{"formula": "chalcopyrite-type zinc silicon phosphide", "xc": "HSE", "volume [Å³ per atom]": 19.0}
{"formula": "Rb2ZrBr6", "sg": "Fm-3m", "xc": "GGA-PBEsol", "formation energy [eV/atom]": -1.79}
{"formula": "MgZr2", "sg": "R-3m", "xc": "r²SCAN", "unit-cell edge length a [Å]": 3.235, "c-axis lattice parameter [Å]": 23.35, "density ρ [g/cm³]": 4.867, "average nearest-neighbour interatomic distance [Å]": 3.135, "mean bond length at the Zr site for 12-fold coordination [Å]": 3.202}
{"formula": "Ti2AlInN", "sg": "P2/m", "case": "1/1 superlattice", "xc": "r²SCAN", "density ρ [g/cm³]": 5.417, "average nearest-neighbour interatomic distance [Å]": 2.345, "unit-cell edge length a [Å]": 5.262, "length of lattice vector b [Å]": 3.054, "c-axis lattice parameter [Å]": 9.766, "angle β between the conventional lattice vectors a and c [degrees]": 100.7}
{"formula": "CoIrAl2", "sg": "P4/mmm", "case": "1/1 superlattice", "xc": "GGA-PBEsol", "remark": "doubtful: the average over energy may be far from the value at the Fermi level itself, and can even change the other way", "DOS within ~0.4 eV of E_F [states/eV per atom]": 0.335}
{"formula": "ZrCuSi", "sg": "Pnma", "xc": "GGA-PBEsol", "formation energy [eV/atom]": -0.74}
{"formula": "Hf2CoSb", "sg": "P2_1/m", "xc": "r²SCAN", "volume [Å³ per atom]": 19.2}
{"formula": "CrWB8", "sg": "P2/m", "case": "1/1 superlattice", "xc": "GGA-PBEsol", "formation energy [eV/atom]": -0.23}
{"formula": "CoIn2", "sg": "I4/mcm", "xc": "LDA", "calculated band gap [eV]": 0.00}
{"formula": "Mg2Cd2SSe3", "sg": "Cm", "xc": "GLLB-SC", "calculated band gap [eV]": 2.74}
{"formula": "PtWSe4", "sg": "R-3m", "case": "1 + 1 superlattice", "xc": "r2SCAN+rVV10", "calculated band gap [eV]": 0.00}
{"formula": "SrLiCuO2", "sg": "Imma", "case": "1/1 superlattice", "xc": "vdW-DF2", "formation energy [eV/atom]": -2.09}
{"formula": "Co2Ir2Rh", "sg": "P4/n", "case": "2/2 superlattice", "xc": "r²SCAN", "volume [Å³ per atom]": 13.0}
{"formula": "Zr2Mn2Co2SnPb", "sg": "P-4m2", "case": "1/1 superlattice", "xc": "r²SCAN", "remark": "not the ground state; doubtful: the cells may be in different spin or electronic states, so their differences needn't come from the stated change", "formation energy [eV/atom]": -0.09}
{"formula": "cubic BaNbO3", "xc": "r²SCAN", "volume [Å³ per atom]": 13.8, "experimental value": "volume = 13.18 Å³/atom (diffraction)"}
{"formula": "Cu2InAlS2TeSe", "sg": "P1", "case": "1/1 superlattice", "xc": "PET-MAD-S 1.6 (machine-learned potential)", "formation energy [eV/atom]": -0.65}
{"formula": "ScTaN2", "sg": "R3m", "xc": "PET-MAD-S 1.6 (machine-learned potential)", "formation energy [eV/atom]": -1.81}
{"formula": "LuBiO4", "sg": "C2/c", "xc": "HSE", "remark": "doubtful: the cell may not be fully relaxed", "directionally averaged hole effective mass (harmonic mean) [m₀]": 3.511}
{"formula": "Cd4MgHgSe4Te2", "sg": "Pmm2", "case": "1/1 superlattice", "xc": "TPSSh", "calculated band gap [eV]": 1.05}
{"formula": "WPtRhCo", "sg": "Pma2", "case": "2/2 superlattice", "xc": "GGA-PBEsol", "formation energy [eV/atom]": -0.20}
{"formula": "LiYCu2P2", "sg": "P-3m1", "xc": "r²SCAN", "unit-cell edge length a [Å]": 3.963, "c-axis lattice parameter [Å]": 6.600, "density ρ [g/cm³]": 5.270, "average nearest-neighbour interatomic distance [Å]": 2.457, "mean bond length at the Y site for 14-fold coordination [Å]": 3.059}
{"formula": "A-type yttrium oxide", "sg": "P-3m1", "xc": "G0W0+BSE", "binding energy of the first direct exciton [eV]": 0.680, "excitation energy of the lowest-lying bright excitonic state [eV]": 6.311, "refractive index at λ = 589 nm from the Bethe–Salpeter equation": 2.012, "experimental value": "Y2O3 (Ia-3): refractive index = 1.92 (at 589 nm)"}
{"formula": "LaPtGe2", "sg": "Cmcm", "xc": "HSE", "volume [Å³ per atom]": 21.0}
{"formula": "SrPb2", "sg": "P-3m1", "xc": "vdW-DF2", "second-order elastic constant C44 [GPa]": 15.44, "VRH Poisson's ratio": 0.304, "longitudinal acoustic velocity (polycrystalline average) [km/s]": 2.401, "transverse sound velocity v_t of the polycrystalline aggregate [km/s]": 1.273, "θ_D^el [K]": 124.8}